vaesite (NiS$_{2}$), (110)-oriented surface, 5.9 Å film by revPBE => work function 4.96 eV
CuH$_{2}$ [No. 136] by LDA => energy of formation 0.13 eV per atom
TaTi$_{2}$C$_{2}$Si [No. 187] by LDA => density of states within about 0.4 eV of the Fermi level 0.354 states/eV per atom
zinc-blende GaAs [F-43m], neutral As-on-Ga antisite, 32-atom cell, Ga-rich by PBEsol => defect formation energy 2.67 eV
Hf$_{3}$ZrC$_{4}$ [No. 221] by SevenNet-l3i5 (machine-learned potential) => shear modulus (Hill average) 167.3 GPa, Young's modulus (Hill average) 406.2 GPa, energy of mixing from HfC and ZrC in the Fm-3m structure 5.692 meV/atom
WGeSi [No. 107], neutral H interstitial defect, 27-atom cell by PBEsol => largest shift of a host atom 0.150 Å
anti-CdCl2-type Cs$_{2}$O by SevenNet-l3i5 (machine-learned potential) => energy of formation -0.99 eV per atom [expt.: formation enthalpy = -82.1 kcal/mol (298 K)]
Ag [No. 225] by PBE => lattice constant a 4.149 Å [expt.: a = 4.086 Å (fcc)]